Simulation summary

r2SCAN gives Nb$_{2}$FeCo$_{9}$ (P4/mmm, #123) an ε′(633 nm) of -0.95 and an imaginary part of the dielectric constant at a wavelength of 633 nm of 43. HSE06 predicts that Na$_{2}$SnO$_{3}$ (C2/m, #12) has a theoretical minimum vertical gap between the valence and conduction bands of 4.50 eV, a theoretical electronic band gap E$_{g}$ with SOC included of 4.39 eV and a theoretical min. direct gap (incl. SOC) of 4.49 eV. Experimentally, Na2SnO3 (C2/c) has a band gap of 4.2 eV (powder, diffuse reflectance at room temperature). r²SCAN+rVV10 predicts that La$_{2}$AgBi (P4/mmm, #123) has an interband imaginary permittivity ε″ at 3 eV of 12 and an interband imaginary permittivity ε″ at 5 eV of 8.0. r2SCAN predicts that PdCd$_{2}$Ga (P6$_{3}$/mmc, #194) has a Pd-site V$_{zz}$ of -1.48 ×10²¹ V/m², a η$_{Q}$(Pd) of 0.00, an abs(C$_{Q}$) for Pd of 23.6 MHz, a highest Pd NQR frequency of 7.07 MHz, a Cd-site V$_{zz}$ of -2.81 ×10²¹ V/m² and a η$_{Q}$(Cd) of 0.00. r2SCAN predicts that Rh5Ir (C2/m) has a DOS(E$_{F}$) (with SOC) of 1.14 per eV per atom and a cohesive energy E$_{c}$ including the spin-orbit interaction of 5.47 eV/atom. r2SCAN predicts that Ba$_{2}$IrGa$_{3}$ (P6$_{3}$/mmc, #194) has a formation enthalpy of -0.52 eV/atom. r2SCAN gives CaLaCu$_{2}$ (P6$_{3}$/mmc, #194) a ρλ figure of merit along the worst transport axis of 15.9 ×10⁻¹⁶ Ω m². r2SCAN predicts that K3CaF6 (P21/c) has an average QTAIM charge of K of 0.90 e, an average QTAIM charge of Ca of 1.66 e and an average QTAIM charge of F of -0.72 e. r²SCAN+rVV10 gives Cs2KInSb2 (Ibam) a m*$_{DOS}$ (electrons) of 2.0 m_e, a CB effective density of states at room temperature of 7.2e+19 cm^-3, an E$_{CB2}$ − E$_{CB1}$ of 0.09 eV, an effective mass of a hole (m*$_{h}$) of 1.2 m_e, a m$_{dh}$* of 2.3 m_e and a hole effective density of states (Nv) at room temperature of 8.7e+19 cm^-3. r2SCAN predicts that WMo$_{2}$MnB$_{4}$ (Amm2, #38) has a ratio of absorption cross-section to particle volume for a small sphere suspended in water at wavelengths of 400 to 700 nm of 13 μm²/μm³ and a ratio of absorption cross-section to particle volume for a small sphere suspended in water at wavelengths of 700 to 1350 nm of 4.3 μm²/μm³. r2SCAN gives SrCdGa$_{3}$ (I$\bar{4}$m2, #119) an ε′(633 nm) of 3.0 and an imaginary part of the dielectric constant at a wavelength of 633 nm of 35. r2SCAN predicts that La5InGe2 (I4/mcm) has an average volume of lanthanum atoms by Bader partitioning of 28.3 Å^3, an average volume of indium atoms by Bader partitioning of 46.7 Å^3 and an average volume of germanium atoms by Bader partitioning of 33.3 Å^3. r²SCAN+rVV10 gives C$_{8}$H$_{12}$FN$_{7}$O$_{3}$ (P$\bar{1}$, #2) a m*$_{DOS}$ (electrons) of 8.1 m_e, a CB effective density of states at room temperature of 5.7e+20 cm^-3, an E$_{CB2}$ − E$_{CB1}$ of 0.00 eV, an effective mass of a hole (m*$_{h}$) of 14 m_e, a m$_{dh}$* of 11 m_e and a hole effective density of states (Nv) at room temperature of 9e+20 cm^-3. r²SCAN+rVV10 predicts that PaOI3 (C2/m) has an average QTAIM charge of Pa of 2.51 e, an average QTAIM charge of O of -1.22 e and an average QTAIM charge of I of -0.43 e. r2SCAN predicts that Zr3Pd7 (C2/m) has a reflectivity at 450 nm of 55 %, a reflectivity at 550 nm of 52 %, a reflectivity at 633 nm of 50 % and a reflectivity at 650 nm of 51 %. r2SCAN predicts that VMnRu$_{2}$ (P4/mmm, #123) has an elastic constant C$_{11}$ of 371 GPa, an elastic constant C$_{12}$ of 174 GPa, an elastic constant C$_{13}$ of 161 GPa, an elastic constant C$_{33}$ of 285 GPa, an elastic constant C$_{44}$ of 106 GPa and an elastic constant C$_{66}$ of 125 GPa. r2SCAN gives LaAuZn$_{3}$ (I4mm, #107) a Fermi-level density of states of 0.71 per eV per atom. r2SCAN predicts that recoil-free γ-ray resonance absorption by tin-119 in CaSn (Cmcm, #63) has an isomer shift (IS) at the Sn site relative to CaSnO$_{3}$ or SnO$_{2}$ of 1.97 mm/s, a tin quadrupole splitting Δ of 1.52 mm/s, a Sn-site V$_{zz}$ of -17.9 ×10²¹ V/m² and a η$_{Q}$(Sn) of 0.42. r²SCAN+rVV10 gives NaAg$_{2}$AuCl$_{8}$ (P2/m, #10) an average volume of sodium atoms by Bader partitioning of 9.1 Å^3, an average volume of silver atoms by Bader partitioning of 17.5 Å^3, an average volume of gold atoms by Bader partitioning of 18.4 Å^3 and an average volume of chlorine atoms by Bader partitioning of 29.9 Å^3. r2SCAN gives CaNiRu (Imma, #74) a perceptual lightness L* of 84, an a* value of -1, a CIELAB b* of 4 and a C* (CIELAB color) of 4. r²SCAN+rVV10 predicts that C$_{15}$H$_{5}$BBr$_{2}$Cl$_{4}$F$_{2}$N$_{2}$O (P$\bar{1}$, #2) has a C 2p orbital occupancy per atom of 2.6, a VBM-referenced center of mass of the occupied C 2p partial DOS of -5.15 eV, a H 1s orbital occupancy per atom of 0.7, a VBM-referenced center of mass of the occupied H 1s partial DOS of -5.53 eV, a B 2p orbital occupancy per atom of 1.0 and a VBM-referenced center of mass of the occupied B 2p partial DOS of -7.12 eV. r²SCAN+rVV10 gives NaScSnBr$_{6}$ (P$\bar{3}$1c, #163) a ΔE$_{hull}$ of 40 meV/atom, an atomisation energy per atom of 3.47 eV/atom, a density ρ of 4.05 g/cm^3 and a heat of formation with spin-orbit effects included of -1.499 eV/atom. r²SCAN+rVV10 predicts that C22H24N4O8 (P-1) has an energy separation ΔE to the next valence band of 0.04 eV. r²SCAN+rVV10 predicts that BaLaAlTe4 (P21/m) has an energy separation ΔE to the next valence band of 0.39 eV. r2SCAN predicts that YZrFe$_{10}$ (Pmmm, #47) has a Drude plasma energy ħΩ_p of 3.89 eV, an rms Fermi velocity ⟨v_F²⟩^(1/2) of 3.85 ×10⁵ m/s, a resistivity–mean free path product (ρλ) of 15.2 ×10⁻¹⁶ Ω m², a lowest free-carrier plasma energy of 3.51 eV, a Drude plasma energy (maximum over directions) of 4.25 eV and a ρλ product along the best axis of 12.4 ×10⁻¹⁶ Ω m². r²SCAN+U predicts that CaMnGe2O7 (C2) has a B/G of 2.08, a longitudinal elastic wave velocity (v$_{l}$) of 6.85 km s⁻¹, a shear-wave speed c$_{s}$ of 3.71 km s⁻¹, an average sound velocity of 4.14 km s⁻¹, a Debye temperature (Θ$_{D}$) of 541 K and an amorphous limit of the lattice thermal conductivity of 1.5 W m-1 K-1. r2SCAN gives Ta$_{2}$NbB$_{4}$ (Immm, #71) a reflectivity at 450 nm of 49 %, a reflectivity at 550 nm of 49 %, a reflectivity at 633 nm of 54 % and a reflectivity at 650 nm of 56 %. r2SCAN gives Ti$_{8}$Bi$_{2}$Sb (C2/m, #12) a partial DOS of Ti 3d states at E$_{F}$ per eV and Ti atom of 0.53, a partial DOS of Bi 6s states at E$_{F}$ per eV and Bi atom of 0.015, a partial DOS of Bi 6p states at E$_{F}$ per eV and Bi atom of 0.072, a partial DOS of Sb 5s states at E$_{F}$ per eV and Sb atom of 0.010 and a partial DOS of Sb 5p states at E$_{F}$ per eV and Sb atom of 0.056. r²SCAN+rVV10 predicts that C$_{26}$H$_{20}$B$_{2}$F$_{8}$N$_{8}$Pd (P$\bar{1}$, #2) has a B-site V$_{zz}$ of -0.172 ×10²¹ V/m², a η$_{Q}$(B) of 0.82, an abs(C$_{Q}$) for B of 0.169 MHz and a highest B NQR frequency of 0.093 MHz. r2SCAN gives Co2WAl (P4/mmm) an interband imaginary permittivity ε″ at 0.5 eV of 25, an interband imaginary permittivity ε″ at 0.75 eV of 24, an interband imaginary permittivity ε″ at 1 eV of 35, an interband imaginary permittivity ε″ at 1.25 eV of 31, an interband imaginary permittivity ε″ at 1.5 eV of 29 and an interband imaginary permittivity ε″ at 2 eV of 23. r2SCAN gives Ca$_{4}$Au (Pm$\bar{3}$m, #221) an Au-site V$_{zz}$ of 0.00 ×10²¹ V/m². r2SCAN gives Ca$_{2}$MgRh$_{2}$In$_{3}$ (Cm, #8) a compression modulus of 64 GPa.